Calculated properties

MoSi4C5 (P3m1) by MACE-MPA-0 (machine-learned potential) => cell volume per atom 11.0 Å^3/atom
LaLuY2O6 (P3m1) by GGA-PBE => ΔH_f -3.50 eV atom⁻¹
Hf2Ni3Si4 (Cmce), (001) in-plane biaxial strain of +2% by r²SCAN => maximum first-shell bond length around nickel 2.846 Å, lattice strain perpendicular to the (001) planes -1.315 %
Hf2VN3 (P-3m1) by DFT-LDA (remark: doubtful: it includes the strain energy of another functional's geometry) => ΔH_f -1.81 eV atom⁻¹
HfTi2NbSi8 (Amm2), +3% biaxial strain in the (001) plane by GGA-PBEsol => mean density of states in a window of roughly ±0.4 eV centred on E_F 0.359 states/eV per atom, strain energy 25.32 meV atom⁻¹, direction-averaged in-plane stress σ_ip (positive for tension) 8.767 GPa
MgYAuCd (F-43m) by PET-OMat-S (machine-learned potential) => cell volume per atom 21.8 Å^3/atom
HfZrS3Se (P3m1), +2% uniaxial strain along [0001] by PBE+D3(BJ) => average electron effective mass 0.49 mₑ
ordered Zr0.75Ti0.25O2 (I-42m), (001) in-plane biaxial strain of +2% by GGA-PBE => lattice strain perpendicular to the (001) planes -1.225 %
Sr2InVO6 (Fm-3m) by GGA-PBEsol => ΔH_f -2.53 eV atom⁻¹
Cd6SeTe5 (P2/m) by r²SCAN => cell volume per atom 27.7 Å^3/atom
TiOF (R-3m), (0001) in-plane biaxial strain of +0.5% by GGA-PBEsol => mean density of states in a window of roughly ±0.2 eV centred on E_F 0.724 states/eV per atom, near-E_F spin polarization 94.46 %, largest on-site spin moment 0.904 μB, strain energy 0.308 meV atom⁻¹, direction-averaged in-plane stress σ_ip (positive for tension) 1.166 GPa
TiCuAl (I4mm), lattice parameters set to NiCuAl values by GGA-PBEsol => c13 270.1 GPa, c33 342.8 GPa, c44 122.1 GPa, free-carrier plasma energy averaged over all directions 3.924 eV, basal-plane Drude plasma energy ħω_p 3.992 eV, intraband plasma energy for polarisation parallel to the c axis 3.784 eV
ZnO (R-3m), on the lattice of NiO by MACE-MPA-0 (machine-learned potential) => Voigt–Reuss–Hill shear modulus 81.05 GPa, aggregate Young's modulus Y (VRH) 218.5 GPa, c11 335.4 GPa, c12 192.1 GPa, c44 88.01 GPa, Poisson's ratio (Voigt–Reuss–Hill average) 0.348; vs experiment: unstrained ZnO (P63mc): Young's modulus = 127 GPa; unstrained ZnO (wurtzite, P63mc): shear modulus = 46 GPa (Voigt average from measured single-crystal stiffnesses), Poisson's ratio = 0.353 (Voigt average from measured single-crystal stiffnesses)
Sc2InGaSe6 (R3) by GW (G0W0@PBE) => calculated band gap E_g 1.54 eV
KCuNiF5 (Imma) by PBE+U => largest on-site spin moment 1.820 μB
Hf2ZrSiO8 (Pmm2) by SevenNet-l3i5 (machine-learned potential) => ΔH_f -2.95 eV atom⁻¹
NaGaSTe (R3m) by PET-MAD-S 1.6+D3(BJ) (machine-learned potential) (remark: without LO-TO splitting) => highest-frequency Γ mode without LO–TO splitting 442 cm⁻¹
Sn3GeS4Se4 (P-3m1) by r²SCAN+D3(BJ) => a 3.686 Å, lattice parameter c 24.16 Å, volumetric mass density 5.098 g/cm^3, average nearest-neighbour interatomic distance 2.598 Å
Co3Cu3Sn2 (R-3m) by MACE-MPA-0 (machine-learned potential) => ΔH_f 0.10 eV atom⁻¹
Mn3Co6Ga2Ge (P-3m1) by MACE-MPA-0 (machine-learned potential) => cell volume per atom 11.8 Å^3/atom
6H-SiC (P63mc), (11-20) in-plane biaxial strain of -1.2% by r²SCAN+D4 => hole effective mass (harmonic mean over directions) 0.562 mₑ; vs experiment: unstrained SiC (6H, P63mc): hole mass = 1 m_e
EuPdPtAs2 (P4/nmm), +3% (001) biaxial strain, out-of-plane dimension fixed by SevenNet-0 (machine-learned potential) => strain energy 20.55 meV atom⁻¹, direction-averaged in-plane stress σ_ip (positive for tension) 5.054 GPa
zincblende CdS (F-43m) by PBE0@PBE => calculated minimum direct energy gap 2.750 eV; vs experiment: band gap = 2.53 eV (zincblende, 0 K, direct)
ScBi2RuO6 (R3) by SevenNet-l3i5 (machine-learned potential) => bulk elastic modulus 116 GPa
Pb2ZrHfO6 (Pmm2) by SevenNet-l3i5 (machine-learned potential) => lowest zone-centre optic mode frequency (negative when imaginary) -49.10 cm⁻¹
Ge5Si (Imm2), under uniaxial strain of -1% in the [100] direction by Tersoff (force field) => strain energy 1.000 meV atom⁻¹, uniaxial normal stress (compression negative) -1.441 GPa
rutile SnO2 by r²SCAN => average electron effective mass 0.21 mₑ; vs experiment: electron mass = 0.3 m_e (density-of-states)
Co2NiRuSi8 (Pmm2) by r²SCAN => calculated band gap E_g 0.00 eV
3C-Ag by r²SCAN => c44 45.01 GPa; vs experiment: C44 = 43.7 GPa (single crystal, 293 K, isothermal)
Ba2RuTaO6 (P4/mmm) by MACE-MPA-0 (machine-learned potential) => cell volume per atom 14.0 Å^3/atom
Cs2SrV4O12 (P4/mmm) by PBEsol0 => calculated minimum direct energy gap 4.836 eV
Y3Pd4 (R-3) by PET-OMat-S (machine-learned potential) => ΔH_f -0.92 eV atom⁻¹; vs experiment: formation enthalpy = -649.6 kJ/mol, or -0.9618 eV/atom (powder, direct synthesis calorimetry at 1473 K)